Computed values

Formula & Symmetry & Case & Theory & Remark & Result & experimental value \\
\hline
InSb$_{2}$Ga$_{3}$N$_{6}$ & #157 & - & GGA-PBE & - & density of states N(E) averaged over approximately E$_{F}$ ± 0.4 eV 0.129 states/eV per atom & - \\
Rb$_{2}$PtC$_{2}$ & #164 & - & GGA-PBE & without LO-TO splitting & highest phonon wavenumber at q = 0 (without LO–TO splitting) 1776 cm-1 & highest zone-centre phonon = 1833 cm⁻¹ (powder, Raman) \\
NiCu & #187 & - & GGA-PBE & - & volume per atom 11.3 Å³/atom & - \\
LiCaCrF6 & P-31c & spins alternating (0001) planes & GGA-PBEsol & - & theoretical band-gap energy 2.46 eV & - \\
SiGe$_{5}$N$_{8}$ & #6 & -2% (010) biaxial strain & GGA-PBEsol & - & theoretical minimum vertical band gap 2.859 eV & - \\
MgZn$_{5}$S$_{6}$ & #8 & +2% uniaxial deformation along [001] & PET-MAD-S 1.6+D3(BJ) (machine-learned potential) & - & ΔE vs. the undeformed cell 1.818 meV/atom; σ (uniaxial, tension positive) 1.491 GPa & - \\
Ge$_{3}$Si$_{3}$N$_{8}$ & #44 & - & MACE-MPA-0 (machine-learned potential) & - & volume per atom 9.2 Å³/atom & - \\
Ga3Al2P2As3 & R3m & - & r²SCAN & - & theoretical band-gap energy 1.38 eV & - \\
Ga$_{3}$AlO$_{6}$ & #8 & - & HSE & - & theoretical minimum vertical band gap 4.741 eV & Al0.5Ga1.5O3 (alloy, monoclinic beta, C2/m): band gap = 5.15 eV (film, XPS energy loss onset) \\
GaB$_{2}$Sb$_{2}$P & #38 & - & HSE03 & - & theoretical band-gap energy 0.00 eV & - \\
TaNiAl$_{2}$ & #119 & -3% uniaxial deformation along [001] & EAM (force field) & doubtful: it relaxed to a cell whose proportions differ from the given one's by over 8% & ΔE vs. the undeformed cell 1.311 meV/atom; σ (uniaxial, tension positive) -0.923 GPa & - \\
Mn$_{3}$IrAl$_{3}$Sn & #187 & -1.6% (0001) biaxial strain & LDA & - & theoretical band-gap energy 0.00 eV & - \\
rock-salt titanium nitride & #225 & -0.75% (001) biaxial strain & GGA-PBEsol & - & theoretical band-gap energy 0.00 eV & unstrained TiN (rock-salt (B1), Fm-3m): band gap = 0 eV (a metal, no gap) \\
Ti$_{2}$SSe$_{3}$ & - & atomically thin sheet, uniaxially strained in-plane by +1.5%, normal to a shortest lattice vector & GFN1-xTB (tight binding) & - & theoretical band-gap energy 0.00 eV & - \\
SnGeO$_{4}$ & #14 & +1.6% (001) biaxial strain & rigid-ion Morse (force field) & - & volume per atom 10.2 Å³/atom & - \\
In$_{2}$CoNiBi$_{2}$ & #160 & +2.25% strain along the [0001] axis, no transverse cell relaxation & GGA-PBEsol & - & average nearest-neighbor distance 2.685 angstrom; minimum first-shell coordination distance d$_{min}$ of Ni 2.680 angstrom; distance from Ni to its farthest first-shell neighbor 3.033 angstrom & - \\
silica & #180 & +2.4% (10$\bar{1}$0) biaxial strain, out-of-plane dimension fixed & GGA-PBEsol & - & CBM effective mass 0.51 m0 & SiO2 (amorphous): electron mass = 0.5 m_e (film, tunnelling effective mass, thermally grown thin oxide, Fowler-Nordheim tunnelling) \\
Nb2SiC & P4/mmm & -1% biaxial strain in the (001) plane & GGA-PBE & - & density of states N(E) averaged over approximately E$_{F}$ ± 0.2 eV 0.517 states/eV per atom; Fermi-surface average of v$_{F}$ 5.756 10⁵ m/s; ΔE vs. the undeformed cell 4.516 meV/atom; half-trace of the in-plane stress tensor (compression negative) -5.194 GPa & - \\
GaAl$_{2}$N$_{3}$ & #156 & P3m1 configuration, 33% heteroatomic pairs & PET-OMat-S (machine-learned potential) & - & volume per atom 11.0 Å³/atom & - \\
SnGeSi$_{2}$O$_{8}$ & #65 & - & HSE03 & - & theoretical minimum vertical band gap 3.760 eV & - \\
beta-cesium lead iodide & - & -3% (001) biaxial strain & GGA-PBEsol & - & ΔE vs. the undeformed cell 10.12 meV/atom; half-trace of the in-plane stress tensor (compression negative) -1.244 GPa & - \\
Ge$_{2}$BiSb$_{3}$Te$_{8}$ & #8 & - & SCAN & doubtful: it includes the strain energy of another functional's geometry & formation energy per atom 0.02 eV per atom & - \\
ScGe2SbTe5 & P3m1 & -1.5% biaxial strain in the (0001) plane & rev-vdW-DF2 & - & harmonic average of the effective mass of holes over crystal directions 0.126 m0; ΔE vs. the undeformed cell 3.631 meV/atom; half-trace of the in-plane stress tensor (compression negative) -1.307 GPa & - \\
Co$_{6}$PtNi & #123 & - & GGA-PBEsol & - & magnetic moment per atom 1.39 μB per atom & - \\
CdZnS$_{2}$ & #187 & - & rVV10 & - & softest optical mode frequency at q = 0 (negative if unstable) -29.84 cm-1 & - \\
GaAl$_{3}$B$_{2}$N$_{6}$ & #8 & - & LDA & - & theoretical band-gap energy 2.05 eV & - \\
cuprous chromite & #12 & +1% (001) biaxial strain & GGA-PBEsol & - & maximum site-projected spin moment 2.688 μB; ΔE vs. the undeformed cell 1.033 meV/atom; half-trace of the in-plane stress tensor (compression negative) 1.882 GPa & unstrained CuCrO2 (R-3m): ordered moment = 2.8 μB (single crystal, for Cr, 5 K, neutron diffraction) \\
InGaSb$_{2}$ & #156 & applied [11$\bar{2}$0]–[1$\bar{1}$00] shear of +4.5% & GGA-PBEsol & - & softest optical mode frequency at q = 0 (negative if unstable) 29.37 cm-1 & - \\
InGaSSe & - & sheet & HSE06@PBE & doubtful & IP 6.56 eV & - \\
SnPtS$_{4}$ & #12 & +3% (001) biaxial strain & GW (G0W0 from PBE) & - & theoretical minimum vertical band gap 1.922 eV & - \\
HMnO2 & Pmn21 & - & r²SCAN & not the ground state; doubtful & maximum site-projected spin moment 3.314 μB & - \\
Ga$_{4}$AlP$_{5}$ & #160 & - & HSE & - & theoretical minimum vertical band gap 2.585 eV & - \\